Calculated properties

LAK predicts that Fe substituting for Cr in MoCr4Pt (F-43m) (1 in 16) (remark: doubtful: it includes the strain energy of another functional's geometry) has a substitution energy of 0.31 eV.
r2SCAN meta-GGA gives a thin film exposing the (010) face of Fe1 Ga1 Sc4 (about 12 Å thick, orientation given in the ordered crystal's axes, with titanium in place of the outermost scandium) a work function of 3.70 eV.
DFT-LDA predicts that a N-on-O substitution (site 7 of 7) in Cs1 H1 O7 S2 (P-1, #2) (sublattice concentration 1/28) (remark: doubtful: it includes the strain energy of another functional's geometry) has a substitution energy of 3.76 eV.
HSE06 hybrid DFT gives Ba1 Bi2 Mg1 O5 (Immm, #71) a density of 8.207 g/cm³, a mean distance to the nearest neighbour of 2.256 Å, a lattice constant a of 3.827 Å, a lattice constant b of 5.931 Å, a lattice constant c of 11.76 Å and a mean distance from Bi to its 7 nearest neighbours of 2.455 Å.
r2SCAN meta-GGA gives the (100) face of As2 Fe4 Sc1 (P42/mnm, #136) (3.5 Å thick) (remark: doubtful) a surface energy of 1.53 J/m2.
MACE-MPA-0 (machine-learned potential) predicts that Co1 Ge1 Pr1 (P4/nmm, #129) has a volume of 20.4 Å³/atom. Experimentally, Co1 Ge1 Pr1 (P4/nmm) has a volume of 19.67 Å³/atom (diffraction).
optB88-vdW predicts that the (110) surface of La4YIn5 (P4/mmm) (5.4 Å film) has a density of states within about 0.2 eV of the Fermi level of 0.948 states/eV per atom.
HSE06 hybrid DFT gives a neutral Cu vacancy in Cu1 Li1 O4 Sr2 (P4/mmm, #123) (32-atom supercell, elemental reference states) (remark: doubtful: it includes the strain energy of another functional's geometry) a defect formation energy of 5.30 eV.
SOGGA predicts that a Si-on-C substitution (6-fold site) in C2 Cr1 U1 (Pnma, #62) (sublattice concentration 1/16) (remark: doubtful: it includes the strain energy of another functional's geometry) has a substitution energy of 2.06 eV.
HSE06 hybrid DFT predicts that Br substituting for S (next to 2 Sn and 1 Zr) in ZrSn3S4Se4 (C2/m) (1 in 8) has a calculated widest gap near the Fermi level of 0.717 eV and a calculated gap between filled and empty levels of 0.000 eV.
DFT (PBEsol) gives a neutral Pd vacancy (site 2 of 5) in In1 Mg1 Pd14 (P4/mmm, #123) (32-atom supercell, elemental reference states) a defect formation energy of 1.40 eV.
r2SCAN meta-GGA gives a Hf-on-Nb substitution (site 3 of 4) in As3 Nb4 P3 Ta2 (P1, #1) (sublattice concentration 1/16) a substitution energy of -0.30 eV.
rev-vdW-DF2 predicts that Cl5 Cs2 O1 Ta1 (I4mm, #107) has a calculated widest gap near the Fermi level of 2.675 eV and a calculated gap between filled and empty levels of 2.675 eV.
rVV10 gives a neutral Ga vacancy (site 1 of 3) in Ga3 In5 Se8 (Pm, #6) (32 atoms/cell) (remark: doubtful: the moment doesn't fit the electron count, so bands are partly filled on this k-mesh) a net spin moment of the cell of 0.572 μB and a largest spin moment on one atom of 0.068 μB.
r2SCAN meta-GGA gives the (100) face of Ge2 Pd7 Sn1 (I4/mmm, #139) (6.0 Å thick) a surface energy of 1.28 J/m2.
HISS predicts that a thin film exposing the (110) face of Al1 Ru4 Ta2 Ti1 (thickness: approx. 9 Å) has a density of states within about 0.2 eV of the Fermi level of 0.268 states/eV per atom.
r2SCAN meta-GGA gives the (110) surface of Ba2LaRhO6 (Fm-3m) (9.0 Å film) a mean distance to the nearest neighbour of 2.157 Å, a distance between the film's outermost nuclei of 8.401 Å and a shortest distance between two atoms of 1.842 Å.
DFT-LDA gives the (100) face of Ca2 O4 Sn1 (Pbam, #55) (14.3 Å thick) an electron affinity of 4.14 eV.
r2SCAN meta-GGA predicts that the (010) face of C6 Hf3 Nb2 Ta1 (C2/m, #12) (9.6 Å thick) has a work function of 3.56 eV.
MVS gives an Au-on-Pt substitution in cubic Pt3Al (sublattice concentration 1/24) a density of states within about 0.4 eV of the Fermi level of 0.574 states/eV per atom.
HSE06 hybrid DFT predicts that a thin film exposing the (11-20) face of Ca1 La2 P1 (about 8 Å thick, orientation given in the ordered crystal's axes, with strontium in place of the outermost calcium) has a calculated band gap of 0.00 eV.
PBEsol+DMFT predicts that a thin film exposing the (0001) face of Ir (approximately 13 Å thick, with Pd on the outermost Ir sites) has a largest lasting moment of a d shell in the paramagnet of 0.047 μB, a largest instantaneous moment of a d shell of 0.723 μB and a mass enhancement of the quasiparticles of 1.028.
DFT (PBEsol) predicts that the (110) face of Al5 Co2 Ir2 Ni1 (P2/m, #10) (7.9 Å thick) has a density of states within about 0.2 eV of the Fermi level of 0.608 states/eV per atom.
HSEsol gives the (10-10) face of Ga1 O1 Sc3 (P63/mmc, #194) (15.8 Å thick) a work function of 4.00 eV.
r2SCAN meta-GGA predicts that a Hg-on-Li substitution (next to 6 Cl) in Br1 Cl3 Li4 (Pm-3m, #221) (sublattice concentration 1/16) has a substitution energy of 4.37 eV.
v2-sregTM gives the (100) face of Co1 Cu1 Pt2 (I4/mmm, #139) (5.7 Å thick) a density of states within about 0.2 eV of the Fermi level of 0.816 states/eV per atom, a spin polarisation near the Fermi level of -33.60 % and a largest spin moment on one atom of 2.217 μB.
r2SCAN meta-GGA gives IrCo2Al4 (Cmmm) a volume of 13.5 Å³/atom.
r2SCAN meta-GGA gives the (010) face of C1 Se5 Y6 (C2/m, #12) (11.9 Å thick) a work function of 2.78 eV.
SevenNet-0 (machine-learned potential) gives a neutral O vacancy (site 3 of 5) in MgHf2O5 (Cmc21) (32-atom cell, from the pure elements) a defect formation energy of 7.39 eV.
HSE12s predicts that the (100) surface of MnPdP (P4/nmm) (7.3 Å film) (remark: doubtful) has a density of states within about 0.2 eV of the Fermi level of 0.248 states/eV per atom.
mBEEF gives a neutral Sc-on-Hf antisite (site 2 of 3) in Sc3Hf5N8 (R-3m) (32-atom cell, from the pure elements) (remark: doubtful: it includes the strain energy of another functional's geometry) a defect formation energy of -0.76 eV.
HISS predicts that the (010) face of Mo1 Ta5 (Cmmm, #65) (13.8 Å thick) has a calculated band gap of 0.00 eV.